1T-Te₂Ti / BLYP (remark: it relaxed far from the starting structure) / ΔH_f -0.72 eV/atom; vs lab value: formation enthalpy -50.9 kcal/mol
inverse Heusler CoFe₂Si (space group F-43m) / r2SCAN0 / unit-cell parameter a 5.739 Å; vs lab value: a = 5.64 Å (polycrystal, 295 K, powder X-ray diffraction)